With HSEsol, we obtain for the (110) surface of HfTiO4 [I41md] (4.7 Å film) a computed VBM–CBM gap of 5.49 eV. As measured, HfTiO4 (orthorhombic, Pbcn) has an optical gap of 3.42 eV (film, annealed, indirect allowed transition, XPS Hf:Ti 0.38:0.62, optical absorption). Calculations on lonsdaleite (C) with PBE0@PBE yield a computed VBM–CBM gap of 5.05 eV. When C (diamond, Fd-3m) is measured, the band gap is 5.47 eV (300 K). Calculations on a film with its surfaces parallel to the (001) planes of Mo2WSi6 (film thickness ca. 10 Å, Miller indices {100} referred to the underlying tetragonal lattice) with PBEsol yield a computed VBM–CBM gap of 0.00 eV. With PBE, we obtain for GeSi3O8 [P3] a computed VBM–CBM gap of 4.56 eV. Calculations on ordered In0.5Ga0.25Al0.25As0.5P0.5 [No. 25] with GW (G0W0@PBE) yield a computed VBM–CBM gap of 1.09 eV. With PBEsol, we obtain for the (010) surface of MgZnO2 [Cm] (6.5 Å film) a computed VBM–CBM gap of 2.11 eV. When Mg0.5Zn0.5O (alloy) is measured, the band gap is 4.5 eV (film). Calculations on InGaO3 [No. 8] with HSE06@PBE yield a computed VBM–CBM gap of 3.00 eV. In the lab, InGaO3 (β-Ga2O3 type, C2/m) shows a band gap of 3.3 eV (approximate). Calculations on Al2InAs3(11-20) surface [No. 156] (4.1 Å thick layer) with HSE06@PBE yield a computed VBM–CBM gap of 2.55 eV. With PBE+D4, we obtain for the (110) surface of KI [Pm-3m] (9.2 Å film) a computed VBM–CBM gap of 2.97 eV. Experiment gives bulk KI (Fm-3m) a band gap of 6.3 eV (direct). Calculations on RuWO4(100) surface [No. 65] (10.2 Å thick layer) with PBE yield a computed VBM–CBM gap of 0.00 eV. Calculations on GaInBP3(11-20) surface [No. 156] (7.5 Å thick layer) with HSEsol yield a computed VBM–CBM gap of 1.52 eV. Calculations on the (11-20) surface of Li4Ag2InBi [R3m] (7.0 Å film) with PBEsol yield a computed VBM–CBM gap of 0.00 eV. Calculations on the (110) surface of zinc-blende SiGe [F-43m] (21.8 Å film, hydrogen-capped) with rSCAN yield a computed VBM–CBM gap of 1.01 eV. In the lab, Si0.5Ge0.5 (alloy, amorphous) shows an optical gap of 1.45 eV (film, hydrogenated a-Si,Ge:H, about 50 at.% Ge, glow discharge, Tauc plot). With PBEsol, we obtain for Sc9Ga2YN12 [No. 12] a computed VBM–CBM gap of 0.36 eV. Calculations on a 2D slab of Mo3TiS6Se2 [No. 8] (2 monolayers) with LDA yield a computed VBM–CBM gap of 0.00 eV. Calculations on GaInNAs(11-20) surface [No. 156] (3.7 Å thick layer) with PBE yield a computed VBM–CBM gap of 1.29 eV. Calculations on Pd6SiGe2 [No. 174] with r2SCAN yield a computed VBM–CBM gap of 0.00 eV. Calculations on 2H-WS2 with HSE06@PBE yield a computed VBM–CBM gap of 1.50 eV. Measurements on it find a band gap of 1.3 eV (approximate). Calculations on a (11-20) slab of akimotoite (MgSiO3) [No. 148] (9.4 Å thick layer) with PBE+D3 yield a computed VBM–CBM gap of 3.73 eV. In experiments on bulk MgSiO3 (enstatite, Pbca), the band gap is 8.8 eV (300 K, normal-incidence specular reflectance). With HSE06@PBE, we obtain for SnCdIBr3 [No. 8] a computed VBM–CBM gap of 2.76 eV. Calculations on SnGe2(010) surface [No. 44] (H-capped slab of thickness 6.4 Å) with PBE+D3 yield a computed VBM–CBM gap of 0.75 eV. Calculations on CuAu-ordered Al0.5Ga0.5N [No. 115] with LDA yield a computed VBM–CBM gap of 2.88 eV. With r2SCAN, we obtain for InN(110) surface [No. 216] (5.3 Å thick layer) a computed VBM–CBM gap of 0.75 eV. As measured, bulk InN (zincblende, F-43m) has a band gap of 0.61 eV (direct). With LDA, we obtain for ZrO2(100) surface [No. 137] (12.7 Å thick layer) a computed VBM–CBM gap of 3.24 eV. Experiment gives bulk ZrO2 (tetragonal, P42/nmc) a band gap of 5.8 eV. Calculations on Si3Sn2Ge [No. 8] with HSE06 yield a computed VBM–CBM gap of 0.75 eV. With HSE06, we obtain for SiGe3O8 [C2] a computed VBM–CBM gap of 5.49 eV. With r2SCAN+D4, we obtain for Ga3Na [No. 225] a computed VBM–CBM gap of 0.00 eV. Calculations on MgZnCl4 [C2/m] with r2SCAN+D3(BJ) yield a computed VBM–CBM gap of 5.08 eV. Calculations on BiNaSeS [No. 109] with LDA (remark: doubtful: the k-points may have missed a band edge, or a crossing of bands) yield a computed VBM–CBM gap of 0.59 eV. Calculations on Ga3B2As4Sb [No. 160] with AM05 yield a computed VBM–CBM gap of 0.00 eV. With PBEsol, we obtain for TaN(10-10) surface [No. 194] (12.5 Å thick layer) a computed VBM–CBM gap of 0.00 eV. Measurements on bulk TaN (ε, hexagonal, P-62m) find a band gap of 0 eV (a metal, no gap). With HSE06@PBE, we obtain for clinopyroxene MgGeO3 [No. 15] a computed VBM–CBM gap of 4.52 eV. In the lab, MgGeO3 (Pbca) shows an optical gap of 5.68 eV (polycrystal, 295 K, diffuse reflectance).